Simulation summary

Ba2LaNbO6 in C2/m, -0.8% biaxial strain in the (010) plane by DFT-r2SCAN (remark: doubtful) -> hole effective mass mh* harmonically averaged over directions 1.608 m_e
MgCd3S2Se2 in Cm by HSE06@PBE -> computed Eg 1.9 eV
In in Pm-3m by DFT-PBEsol -> density ρ 6.977 g/cc, mean distance to the closest neighbouring atom 3.012 Å, a 3.012 Å, mean In-site bond distance (CN = 6) 3.012 Å [observed: In (A6, I4/mmm): density 7.31 g/cm³ (298 K)]
α-cristobalite SiO2, +2.4% biaxial strain in the (001) plane by BKS (force field) -> mean atomic volume 14 Å³/atom [observed: unstrained SiO2 (P41212): volume 14.35 Å³/atom (diffraction)]
LiOsO3 in R-3c, +3% biaxial strain in the (0001) plane by PET-OMAD-S (machine-learned potential) -> strain energy Es 14.34 meV per atom, average in-plane stress (σxx + σyy)/2 (tensile > 0) 7.660 GPa
Au2WS4 in P-42m, -1.5% uniaxial strain along [110] by PBE+D3(BJ) (remark: doubtful) -> average high-frequency dielectric constant 7.261, long-wavelength refractive index n∞ averaged over polarisation directions 2.695
ordered Sn0.125Si0.875 in R3 by DFT-r2SCAN -> computed Eg 0.0 eV
Ag5AuIn2 in C222 by DFT (LDA) -> mean atomic volume 17 Å³/atom